{"compound": "silver(II) sulfate", "space_group": "P-1", "method": "WC", "cell volume per atom [A^3/atom]": 14}
{"compound": "Sr2MgCrO6", "space_group": "I4/m", "method": "HSE06", "remark": "doubtful", "cell volume per atom [A^3/atom]": 11}
{"compound": "orthorhombic SiS2", "space_group": "Ibam", "method": "HSE06+D3", "cell volume per atom [A^3/atom]": 26, "measured": "volume = 24.96 Å³/atom (diffraction)"}
{"compound": "ordered Cs0.5Li0.5I", "space_group": "P4/nmm", "system": "+1.5% [001] uniaxial strain", "method": "GAM", "cell volume per atom [A^3/atom]": 46}
{"compound": "ilmenite-type sodium manganese trichloride", "method": "r2SCAN", "cell volume per atom [A^3/atom]": 23, "measured": "volume = 23.36 Å³/atom (diffraction)"}
{"compound": "MoPt2-type VPt2", "system": "(010) biaxial strain, ε = -0.75%", "method": "rev-vdW-DF2", "cell volume per atom [A^3/atom]": 14, "measured": "unstrained VPt2 (Immm): volume = 14.39 Å³/atom (diffraction)"}
{"compound": "LaBiO2Se", "space_group": "P21/m", "method": "r2SCAN", "cell volume per atom [A^3/atom]": 21}
{"compound": "BiAlO3", "space_group": "Amm2", "method": "SevenNet-l3i5+D3(BJ) (machine-learned potential)", "cell volume per atom [A^3/atom]": 11}
{"compound": "Zr2MoAu", "space_group": "Fm-3m", "method": "MACE-MPA-0 (machine-learned potential)", "cell volume per atom [A^3/atom]": 19}
{"compound": "Ta4SnC2P", "space_group": "P-6m2", "method": "MS-B86bl", "cell volume per atom [A^3/atom]": 14}
{"compound": "ordered Sn0.5Si0.5PbO4", "space_group": "Immm", "method": "HSE06", "cell volume per atom [A^3/atom]": 12}
{"compound": "AlB2N3", "space_group": "I-4m2", "method": "PBEsol", "cell volume per atom [A^3/atom]": 7}